Simulation summary

Compound	Symmetry	Case	Functional	Remark	top zone-centre optical mode [cm^-1]	experiment
Ba5Te3SSe	Cm	+5.4% shear deformation between [001] and [010]	PET-OMAD-S (machine-learned potential)	without LO-TO splitting	184	-
BaBi	P-6m2	-	DFT (PBEsol)	without LO-TO splitting	100	-
Li2SnF6	P-31m	-	DFT (PBEsol)	without LO-TO splitting	550	-
Cd6ZnTe7	R3m	-	HSE06 hybrid DFT	without LO-TO splitting	183	-
MgCdZn4S6	Pmm2	-	r2SCAN meta-GGA	without LO-TO splitting	408	-
Heusler HfCo2Sn	-	-	HSE06 hybrid DFT	without LO-TO splitting	203	-
Al3Ga	Pm-3m	-	optPBE-vdW	without LO-TO splitting	267	-
Ti4Ni4In2BiSb	I-4	under biaxial strain of -0.5% in the (001) plane	CHGNet 0.3.0 (machine-learned potential)	without LO-TO splitting	228	-
β-ditantalum nitride	-	-	r2SCAN meta-GGA	without LO-TO splitting	617	-
FeGa2Si	P63/mmc	under biaxial strain of -2.4% in the (0001) plane	HISS	without LO-TO splitting	450	-
Ru7Pd	Im-3m	on the lattice of Fe7Pd	HSEsol	without LO-TO splitting	318	-
Cd2AsI	I-42d	under 2 GPa pressure	SevenNet-0 (machine-learned potential)	without LO-TO splitting	228	-
GaGeSbSe4	R3m	-	rVV10	without LO-TO splitting	216	-
Au3SbSe4	P-43m	-	HSE06 hybrid DFT	without LO-TO splitting	149	-
AgNi5	Pmmm	fixed AgCu5 cell	DFT (PBEsol)	without LO-TO splitting	244	-
RuIn2	P4/mmm	-	HSE06 hybrid DFT	without LO-TO splitting	227	-
CdPb3Sn2Se6	Pm	under 3 GPa pressure	PET-OMat-S (machine-learned potential)	without LO-TO splitting	162	-
In4Se3S	R3m	+1% biaxial strain in the (0001) plane	rVV10	without LO-TO splitting	239	-
InSbGeTe4	R3m	-	rVV10	without LO-TO splitting	157	-
IrPt	P4/nmm	-	PET-OMAD-S (machine-learned potential)	without LO-TO splitting	209	-
Ti3MgN2	P63/mmc	-	DFT (PBEsol)	without LO-TO splitting	599	-
NbRh	P4/mmm	under biaxial strain of -0.8% in the (100) plane	DFT-LDA	without LO-TO splitting	240	-
W4V2CN5	P3m1	-	PET-OMAD-S (machine-learned potential)	without LO-TO splitting	769	-
Mg2ZrO4	Imma	-	DFT (PBEsol)	without LO-TO splitting	659	-
BaAuSn	P63/mmc	+0.75% biaxial strain in the (11-20) plane	HSEsol	without LO-TO splitting	157	-
CdHg2Zn2Se5	I-4m2	-	DFT (PBEsol)	without LO-TO splitting	211	-
V4CoZn	P4/mmm	-	DFT (PBEsol)	without LO-TO splitting	300	-
HP1-silicon disulfide	P21/c	+0.8% strain applied along the [010] axis	HSE06+D3	without LO-TO splitting	616	unstrained SiS2 (bulk chain structure of edge-sharing tetrahedra, Ibam): highest zone-centre phonon 630 cm⁻¹ (Raman)
CaAg2Ge2	I4/mmm	-	DFT (PBEsol)	without LO-TO splitting	261	-
Ag3AsSe4	P-43m	under biaxial strain of -1.6% in the (111) plane	PET-OMAD-S (machine-learned potential)	without LO-TO splitting	234	-
fluorite-type PtSn2	Fm-3m	+2% biaxial (111) strain at constant perpendicular cell length	DFT (PBEsol)	without LO-TO splitting	134	-
YAgSSe	Cmm2	+1.5% strain applied along the [010] axis	r2SCAN meta-GGA	without LO-TO splitting	300	-